Computed values

Crystal & Symmetry & observed & Functional & Formation energy from the elements [eV atom⁻¹] \\
\hline
herzenbergite (tin monosulfide) & - & formation enthalpy = -100 kJ/mol, or -0.518 eV/atom (298 K) & PBE0 & -0.45 \\
Ba3Gd2P4S16 & Pbcn & - & PBE0 & -1.34 \\
KBaB5O9 & P21/c & - & PBE+D3 & -2.59 \\
orthorhombic chromium arsenide & - & - & BLYP & -0.13 \\
CuAu-type NbIr & - & - & PBE+D3 & -0.54 \\
Cs2Ba3(P2O7)2 & P212121 & - & MS2 & -2.71 \\
NaIn(TeO3)2 & Pbca & - & r2SCAN+D3 & -1.49 \\
NiSO4 & Cmcm & formation enthalpy = -213 kcal/mol (298 K, dissociation pressure) & r2SCAN+U & -1.52 \\
TiMn2 Laves phase & - & formation enthalpy = -87 kJ/mol (give or take 0.023, at 298 K, by drop calorimetry) & PBE+D3 & -0.32 \\
pyrite-type rhodium diselenide & - & - & DFT-HSE06 & -0.52 \\
La2ZrS5 & Pnma & - & DFT-r2SCAN & -2.30 \\
NaYbP2S6 & P-1 & - & r2SCAN+D4 & -0.99 \\
antifluorite K2O & Fm-3m & formation enthalpy = -361.5 kJ/mol (298 K) & PET-OMATPES (a learned potential that was trained on r2SCAN), at its own relaxed structure and not DFT's & -1.23 \\
HfAu & P4/nmm & - & revTPSS & -0.55 \\
defect stannite HgIn2Te4 & - & - & vdW-DF-cx & -0.22 \\
chalcopyrite AgInSe2 & I-42d & formation enthalpy = -241.8 kJ/mol & vdW-DF2 & -0.43 \\